alpha-elemental chromium
functional: HSE06
theoretical VBM–CBM gap: 0.00 eV
measured: band gap = 0 eV (a metal, no gap)

CrB-type YGe
functional: vdW-DF-C09
remark: doubtful: it includes the strain energy of another functional's geometry
ΔEf: -1.00 eV atom⁻¹

SrNiRuSi2 (I-4m2)
functional: TPSS
electronic DOS in a window of about ±0.4 eV centered on the Fermi energy: 0.433 states/eV per atom

cubic perovskite CaNbO3
functional: PBEsol+DMFT
maximum dynamically screened moment of a d shell in the paramagnetic state: 0.181 μ_B
instantaneous d-shell moment (maximum over sites): 1.489 μ_B
m*/m_band: 1.205

B2 PdAl (Pm-3m)
functional: PBEsol
ΔEf: -0.90 eV atom⁻¹
measured: PdAl (phase not stated): formation enthalpy = -180 kJ/mol

BaC2 (C2/m)
functional: PBEsol
ΔEf: 0.13 eV atom⁻¹
measured: BaC2 (I4/mmm): formation enthalpy = -74.9 kJ/mol, or -0.259 eV/atom (298.15 K)

Co3Pt (I4/mmm)
functional: r²SCAN
electronic DOS in a window of about ±0.4 eV centered on the Fermi energy: 0.855 states/eV per atom
near-EF spin polarization: -71.56 %
largest atomic spin magnetic moment: 2.080 μ_B
atomic orbital magnetic moment (most magnetic element): 0.078 μ_B

Hf2As (I4/mmm)
functional: PBEsol
average volume per atom: 18.7 Å³/atom

CoSnPb (P4/nbm), 2 + 2 superlattice
functional: r²SCAN
electronic DOS in a window of about ±0.4 eV centered on the Fermi energy: 0.695 states/eV per atom

SrMg2CuIn (I4mm)
functional: vdW-DF2
electronic DOS in a window of about ±0.4 eV centered on the Fermi energy: 0.612 states/eV per atom

AgCu3Au3In (P-6m2), 1 + 1 superlattice
functional: r2SCAN+D3(BJ)
remark: doubtful: it includes the strain energy of another functional's geometry
ΔEf: 0.00 eV atom⁻¹

Ba4Sr6PdPt (Pmmn), 2 + 2 superlattice
functional: r²SCAN
theoretical VBM–CBM gap: 0.00 eV

Ti4Ir (I4/m)
functional: MACE-MPA-0 (machine-learned potential)
average volume per atom: 16.1 Å³/atom

LaAgO2 (P2/c)
functional: HSE06+BSE
n_BSE(589 nm): 2.308

Sr2AlInSn3 (Cm), 1 + 1 superlattice
functional: r²SCAN
crystallographic density Dx: 5.435 g/cm3
mean nearest-neighbor separation: 3.073 Å
cell parameter a: 12.12 Å
b: 4.538 Å
unit cell dimension c: 7.832 Å
β angle of the conventional unit cell: 107.4 deg

platinum(IV) selenide (PtSe2) (Pa-3)
functional: WC
remark: doubtful: it includes the strain energy of another functional's geometry
ΔEf: -0.20 eV atom⁻¹